First-principles data

1. WCoGe2Si2 (P4/mmm), neutral Ge vacancy, cell size N_atoms = 24: PBEsol density of states within about 0.4 eV of the Fermi level 0.318 states/eV per atom
2. RbMgSbBr6 (P312), (11-20) surface plane, 7.1 Å thick layer: r2SCAN electron affinity 3.68 eV
3. Pt3Cu2Al3 (P4mm), neutral Cu antisite on the Al site (next to 6 Al, 4 Cu and 2 Pt), 32-atom cell, chemical potentials of the pure elements: PBEsol formation energy 0.21 eV
4. Ag5Al7 (P2/m): r2SCAN-L density of states within about 0.4 eV of the Fermi level 0.343 states/eV per atom
5. VPd2 (Immm): PBEsol volume 13.8 Å³/atom; vs experiment: volume = 14.18 Å³/atom (diffraction)
6. half-Heusler ErNiSb (F-43m): r2SCAN calculated band gap 0.00 eV
7. Y2IrNi (Fm-3m), (110) surface, 9.5 Å film: PBEsol surface energy 1.31 J/m2
8. Sc3ZnAl3Ge2 (P31m), Si-on-Ge substitution, 1/6 substitution: PBEsol density of states within about 0.4 eV of the Fermi level 0.470 states/eV per atom
9. ordered Hf0.5Ti0.5S2 (C2/m): LDA calculated band gap 0.23 eV
10. Fr3OI (P6_3/mmc): TM (remark: doubtful: it includes the strain energy of another functional's geometry) formation energy -1.37 eV/atom
11. Ba5Ga2Sb (Fmmm): HSE06 density of states within about 0.4 eV of the Fermi level 0.744 states/eV per atom
12. IrCoAl2 (P4/mmm), (110) surface, 4.1 Å film: PBEsol surface energy 2.46 J/m2
13. BaLaPd2Sb2 (P-3m1), neutral Ba-on-La antisite, 24-atom cell: r2SCAN (remark: doubtful) density of states within about 0.4 eV of the Fermi level 0.437 states/eV per atom
14. ordered HfSnS3.5Se0.5 (Pm), Bi-on-Sn substitution (next to 4 S and 2 Se), 1/4 substitution: r2SCAN+D3(BJ) (remark: doubtful) substitution energy 1.09 eV
15. Ca4Al6O13 (I-43m), Ga substituting for Al, 1 in 12: DD-r2SCANH calculated widest gap near the Fermi level 7.598 eV, calculated gap between filled and empty levels 7.598 eV
16. Ti3C2As (P63/mmc), Si substituting for C, 1 in 16: PBEsol density of states within about 0.4 eV of the Fermi level 0.437 states/eV per atom
17. Hf2ZrC3 (I4/mmm): HSE06 calculated band gap 0.00 eV
18. Sn4AsSeS2 (P2/m), neutral S vacancy (site 1 of 2), 32-atom cell: r2SCAN mean outward shift of the defect site's first shell of neighbours -0.064 Å, largest shift of a host atom 0.340 Å
19. TaRh (Pmma), (100) surface plane, 13.6 Å thick layer: HSE06 density of states within about 0.2 eV of the Fermi level 0.512 states/eV per atom
20. Mg3RhCu2In3 (P-62m), (10-10) surface plane, 13.1 Å thick layer: r2SCAN work function 4.12 eV
21. Hf2S3Te, As substituting for Te in a sheet, 1 in 6: HSE06 calculated widest gap near the Fermi level 0.460 eV, calculated gap between filled and empty levels 0.000 eV
22. Lu2BiO2 (I4/mmm), (101) surface plane, 10.9 Å thick layer: HSE06 (remark: doubtful: it includes the strain energy of another functional's geometry) surface energy 0.96 J/m2
23. PtPdNi2 (R3m), (11-20) surface plane, 6.7 Å thick layer: EAM (force field) surface energy 2.15 J/m2
24. Ca3Ga4Al2 (C2/m), neutral Ga vacancy (4-fold site), cell size N_atoms = 27: HSE06 density of states within about 0.4 eV of the Fermi level 0.301 states/eV per atom